Simulation summary

HfSiO4 [Cmmm]
functional: PET-OMAD-S (machine-learned potential)
remark: without LO-TO splitting
highest zone-center phonon: 848 cm⁻¹
lab value: HfSiO4 (I41/amd): highest zone-centre phonon 1022 cm⁻¹ (powder, Raman spectroscopy)

CuAu-ordered GaAs0.5Sb0.5 [P-4m2], +1.5% uniaxial strain along [001]
functional: PBE+D3(BJ)
energy relative to the unstrained cell: 1.206 meV/atom
uniaxial stress, positive in tension: 1.003 GPa

LuAl3O6 [R3], +2.25% biaxial strain in the (11-20) plane, other dimensions held
functional: DFT-PBE
mean distance to the nearest neighbour: 1.938 Å
shortest distance from Lu to its first shell of neighbours: 2.154 Å
longest distance from Lu to its first shell of neighbours: 2.391 Å

ordered K0.5Rb0.5MnF3 [Fm-3m]
functional: DFT-PBE
largest spin moment on one atom: 4.404 μB

MnP-type NiSi [Pnma], -1.5% biaxial strain in the (001) plane, other dimensions held
functional: GFN1-xTB (tight binding)
remark: doubtful: it relaxed to a cell whose proportions differ from the given one's by over 8%
energy relative to the unstrained cell: 4.422 meV/atom
mean in-plane stress, positive in tension: -3.467 GPa

MnCoPtNi [Pmm2], +1% biaxial strain in the (100) plane, other dimensions held
functional: DFT (LDA)
magnetic moment: 1.46 μB per atom

AlHf2VO8 [I-4]
functional: DFT-HSE06
calculated band gap: 3.05 eV

ordered Ga0.4Al0.6P0.4As0.6 [R3m], +1% uniaxial strain along [1-100]
functional: DFT-PBEsol
hole mass (harmonic mean over directions): 0.218 m_e
energy relative to the unstrained cell: 0.747 meV/atom
uniaxial stress, positive in tension: 1.153 GPa

face-centered cubic Pd
functional: WC
density of states within about 0.2 eV of the Fermi level: 2.140 states/eV per atom
mean Fermi velocity: 2.954 10⁵ m/s

TaHf2C3 [Immm]
functional: PET-OMat-S (machine-learned potential)
volume: 12.0 Å³ per atom

Ge3Hf3N8 [Pm]
functional: HSE06@PBE
calculated band gap: 2.63 eV

ScInH2F2 [R3m]
functional: vdW-DF-cx
hole mass (harmonic mean over directions): 0.642 m_e

cubic perovskite BaMoO3 [Pm-3m]
functional: DFT-r2SCAN
volume: 13.2 Å³ per atom

Cd2HgSSe2 [I-4m2]
functional: SevenNet-l3i5 (machine-learned potential)
formation energy: -0.49 eV per atom

In4Ga4As3Sb5 [Pmm2]
functional: PET-OMat-S (machine-learned potential)
shear modulus (Hill average): 24.01 GPa
Young's modulus (Hill average): 60.92 GPa
Poisson's ratio (Hill average): 0.269
Vickers hardness (empirical estimate): 3.626 GPa
longitudinal speed of sound in a polycrystal: 3.777 km/s
transverse speed of sound in a polycrystal: 2.124 km/s

Ca2TiSnO6 [P4/mmm]
functional: DFT-PBE
electron effective mass: 0.64 electron masses

GaAlO3 [Cm]
functional: HSE06@PBE
calculated band gap: 4.76 eV
lab value: GaAlO3 (alloy, R-3c): band gap 6.45 eV (film, XPS energy-loss onset)

cubic NiCr2O4
functional: DFT (LDA)
density of states within about 0.4 eV of the Fermi level: 0.565 states/eV per atom
spin polarisation near the Fermi level: 94.13 %
largest spin moment on one atom: 2.567 μB
lab value: NiCr2O4 (Fddd): ordered moment 1.83 μB (for Ni, 2 K, neutron powder diffraction)

WMoS4, sheet, -0.75% biaxial strain in its plane
functional: GLLB-SC
remark: doubtful
electron effective mass: 0.47 electron masses

ScBN2 [P-6m2]
functional: rVV10
density of states within about 0.2 eV of the Fermi level: 0.418 states/eV per atom
mean Fermi velocity: 1.839 10⁵ m/s

KLaTi2O6 [P4/mmm]
functional: MACE-MPA-0+D3(BJ) (machine-learned potential)
volume: 12.0 Å³ per atom

O3-type NaCrO2, on the lattice of NaGaO2
functional: DFT-PBEsol
mean distance to the nearest neighbour: 2.103 Å
mean distance from the Cr site to its 6 nearest neighbours: 2.012 Å

YbMg2Bi2 [P-3m1], +1.2% biaxial strain in the (0001) plane
functional: DFT-PBE
volume: 30.6 Å³ per atom
lab value: unstrained YbMg2Bi2 (P-3m1): volume 29.57 Å³/atom (173 K, diffraction)

CuPt-ordered InGaSb2 [R3m]
functional: r²SCAN+D3(BJ)
bulk modulus: 49 GPa

B4 MgS
functional: DFT-PBE
lowest optical phonon at the zone centre (negative if imaginary): 89.24 cm⁻¹

ordered CdSe0.5Te0.5 [R3m], +3% biaxial strain in the (0001) plane, other dimensions held
functional: r²SCAN+D4
calculated band gap: 0.63 eV

ordered Ba0.5Sr0.5HfO3 [P4/mmm], +1.5% biaxial strain in the (110) plane
functional: DFT-PBEsol
lattice constant a: 4.136 Å
lattice constant c: 8.373 Å
density: 7.863 g/cm³
mean distance to the nearest neighbour: 2.236 Å
shortest distance from Ba to its first shell of neighbours: 2.888 Å
longest distance from Ba to its first shell of neighbours: 2.982 Å

InGaSe2 [R3m], -1.6% biaxial strain in the (0001) plane
functional: PBEsol+D3(BJ)
calculated smallest direct gap: 0.742 eV

HfNb2V3N6 [P3m1], +1% uniaxial strain along [11-20]
functional: DFT-PBE
density of states within about 0.4 eV of the Fermi level: 0.401 states/eV per atom
energy relative to the unstrained cell: 1.324 meV/atom
uniaxial stress, positive in tension: 4.535 GPa

Ba2OTe [P3m1]
functional: PBE+D3(BJ)
calculated smallest direct gap: 1.215 eV
lab value: Ba2OTe (P4/nmm): optical gap 3.0 eV (approximate value)

CdS [P63mc]
functional: CHGNet 0.3.0 (machine-learned potential)
volume: 26.2 Å³ per atom
lab value: CdS (F-43m): volume 24.81 Å³/atom (diffraction)

TaN [P-62m], +0.8% uniaxial strain along [0001]
functional: DFT-PBEsol
lattice constant a: 5.175 Å
lattice constant c: 2.920 Å
density: 14.34 g/cm³
mean distance to the nearest neighbour: 2.078 Å
shortest distance from Ta to its first shell of neighbours: 2.038 Å
longest distance from Ta to its first shell of neighbours: 2.160 Å
lab value: unstrained TaN (hexagonal, P-62m): density 14.1 g/cm³ (directly measured, not X-ray density); unstrained TaN (ε, hexagonal, P-62m): a = 5.191, c = 2.906 Å